- ScIn₂N₃ in Cmc2₁, orthorhombic, uniaxial [001] strain of +1%: DFT-HSE06 theoretical band gap 2.53 eV
- HfSnO₄ in Cmmm, orthorhombic: GW (G0W0 from PBE) theoretical smallest direct gap 3.691 eV
- orthorhombic chromium vanadate: DFT-HSE06 theoretical band gap 3.12 eV; vs experiment: band gap 2.62 eV (orthorhombic CrVO4-type (phase III), powder, 300 K, optical absorption)
- delafossite ScCuO₂ in R-3m, rhombohedral, uniaxial [0001] strain of +2.4%: DFT-PBEsol (remark: without LO-TO splitting) highest zone-center phonon 662 cm⁻¹
- MnIrGe in Pnma, orthorhombic: DFT-PBE magnetic moment 1.23 μB per atom
- HZO (HfZrO₄) in Cmmm, orthorhombic, uniaxial [100] strain of +2%: WC energy relative to the unstrained cell 5.883 meV/atom, uniaxial stress, positive in tension 7.383 GPa
- NbMo in Pm-3m, cubic: SevenNet-0 (machine-learned potential) bulk modulus 225 GPa
- Pb₄HfO₆ in R-3c, rhombohedral: SCAN (remark: doubtful: it includes the strain energy of another functional's geometry) formation energy -1.76 eV per atom
- Ga₄SbAs₃ in P3m1, trigonal: PET-OMat-S (machine-learned potential) formation energy -0.25 eV per atom
- KLaCo₂O₆ in P4/mmm, tetragonal: DFT-PBEsol magnetic moment 0.48 μB per atom
- InScN₂ in Pna2₁, orthorhombic: PET-OMAD-S (machine-learned potential) elastic Debye temperature 387.6 K
- Sr₃Co₂S₅Cl₂ in I4/mmm, tetragonal: rev-vdW-DF2 formation energy -1.50 eV per atom
- Be₃ZnO₃Se in Pm, monoclinic, uniaxial [100] strain of -1.5%: HSE06@PBE theoretical band gap 1.40 eV
- Cd₃HgS₄ in P-43m, cubic: DFT-PBEsol shear modulus (Hill average) 17.24 GPa, Young's modulus (Hill average) 47.33 GPa, elastic constant C11 74.36 GPa, elastic constant C12 55.55 GPa, elastic constant C44 25.85 GPa
- beta-gallium(II) sulfide, +3% biaxial strain parallel to (0001), zero out-of-plane strain: PBEsol+D3(BJ) lowest optical phonon at the zone centre (negative if imaginary) 24.83 cm⁻¹
- manganese titanate (MnTiO₃) in R3c, rhombohedral: DFT-PBEsol (remark: doubtful) electron effective mass 2.39 electron masses
- Ge₅SiN₈ in I-4, tetragonal, -3% biaxial strain parallel to (001): DFT-PBE strain normal to the (001) plane 3.333 %
- Sn₃Si₃N₈ in P-6, hexagonal: DFT-HSE06 theoretical smallest direct gap 2.821 eV
- VZr in Pm-3m, cubic: PBE+rVV10L volume 18.8 Å³ per atom
- rocksalt indium nitride in Fm-3m, cubic: DFT-PBE shear modulus (Hill average) 95.06 GPa, Young's modulus (Hill average) 238.3 GPa, elastic constant C11 251.7 GPa, elastic constant C12 115.8 GPa, elastic constant C44 119.0 GPa, Poisson's ratio (Hill average) 0.254
- o-hafnium oxide in Pca2₁, orthorhombic, -2% biaxial strain parallel to (001): DFT-PBE longest distance from Hf to its first shell of neighbours 2.215 Å, strain normal to the (001) plane 1.249 %
- germanium monosulfide (GeS), two-dimensional (2D) nanosheet, using the GeSe cell parameters: HSE06@PBE electron affinity 3.28 eV
- Ge₂SbScSe₅, two-dimensional (2D) nanosheet, isotropic in-plane strain of -2%: DFT-PBEsol energy relative to the unstrained cell 6.990 meV/atom, mean in-plane stress, positive in tension -3.748 N/m
- NaLaSn₂O₆ in I-42m, tetragonal: SevenNet-l3i5+D3(BJ) (machine-learned potential) lowest optical phonon at the zone centre (negative if imaginary) -138.5 cm⁻¹
- Cd₂AsCl in P3m1, trigonal, uniaxial [0001] strain of +1%: DFT-PBEsol mean transverse strain -0.163 %
- TiReS₂Te₂ in P3m1, trigonal: rev-vdW-DF2 density of states within about 0.2 eV of the Fermi level 0.895 states/eV per atom
- SnSi₃C₄ in P3m1, trigonal: GW (G0W0 from PBEsol) theoretical smallest direct gap 3.376 eV
- Mg₃Zn₂S₅ in I4/mmm, tetragonal, under 20 GPa pressure: vdW-DF-cx volume 14.5 Å³ per atom
- NaMgAs in P4/nmm, at 1 GPa: DFT-PBEsol (remark: doubtful) static dielectric constant 16.0
- lithium indium oxide (LiInO₂) in P6₃/mmc, hexagonal: DFT (LDA) (remark: without LO-TO splitting) highest zone-center phonon 934 cm⁻¹
- MoCo₂ in P6₃/mmc, hexagonal, using the TaCo₂ cell parameters: DFT-PBEsol (remark: doubtful) density of states within about 0.4 eV of the Fermi level 1.522 states/eV per atom
- HfCoRuSi₂ in Cmme, orthorhombic: PET-OMat-S (machine-learned potential) (remark: without LO-TO splitting) highest zone-center phonon 499 cm⁻¹